Calculated properties

PBE run on C40 TaSi₂ (P6₂22) finished: volume = 15 Å³/atom; vs expt.: volume 14.47 Å³/atom (diffraction)
PBE run on LaY₄N₅ (R-3m) finished: volume = 15 Å³/atom
PBE+D3(BJ) run on In₂TeSe (Cm) finished: volume = 32 Å³/atom
PET-OMat-S (machine-learned potential) run on Te (Pm-3m) finished: volume = 33 Å³/atom; vs expt.: Te (P3221): volume 33.77 Å³/atom (diffraction)
PBEsol run on HfSiO4 (Cmmm) finished: volume = 10 Å³/atom; vs expt.: HfSiO4 (I41/amd): volume 10.73 Å³/atom (diffraction)
rev-vdW-DF2 run on ScBiO₂Se (Cmcm) finished: volume = 17 Å³/atom
PET-OMAD-S+D3(BJ) (machine-learned potential) run on Ga₃PSb₂ (I-4m2) finished: volume = 25 Å³/atom
PBE+D3(BJ) run on In₃GaP₄ (Amm2) finished: volume = 24 Å³/atom
PBE run on Ir2GeSi (Pmm2) finished: volume = 15 Å³/atom
PBE run on B2 KCl (Pm-3m) finished: volume = 28 Å³/atom; vs expt.: KCl (Fm-3m): volume 31.08 Å³/atom (298 K, diffraction)
SevenNet-0 (machine-learned potential) run on CuGaSeS (P4/mmm) finished: volume = 18 Å³/atom
PET-OMAD-S (machine-learned potential) run on ZrSnC2 (P-4m2) finished: volume = 16 Å³/atom